First-principles data

Experiment gives unstrained InP (F-43m) a volume of 25.41 Å³/atom (diffraction). When indium monophosphide (InP) (+0.75% (111) biaxial strain) is calculated with PET-OMAD-S (machine-learned potential), the mean atomic volume is 25.7 Å^3/atom.
We ran GGA-PBE on D022 titanium trialuminide in I4/mmm (+0.75% (001) biaxial strain) and found that its mean atomic volume is 16.1 Å^3/atom.